Simulation summary

Crystal; Space group; Case; Theory; Calculated minimum direct energy gap [eV]; experimental value
CsRbHfF6; P3m1; [11-20] axis strained uniaxially by +2%; r2SCAN; 7.856; -
MgZnO2; P3m1; -; HSE06@PBE; 3.591; MgZnO2 (alloy, P63mc): band gap 4.5 eV (film)
Cs2Te (caesium telluride); P6_3/mmc; -; PBEsol+D3(BJ); 1.924; Cs2Te (Pnma): band gap 3.3 eV
ScInGa2O6; P-3m1; -; PBEsol; 2.303; -
Ca2ScVO6; I4/m; biaxial ε_∥ = +1%, (001) plane; r²SCAN+rVV10; 1.892; -
KLaHf2O6; Amm2; at 4 GPa; PBE0; 6.117; -
PbSrTi2O6; Pmm2; cell parameters taken from BaSrTi2O6; PBE; 2.283; -
Pb3HfTi2O9; P4/mmm; -; PBEsol; 1.581; -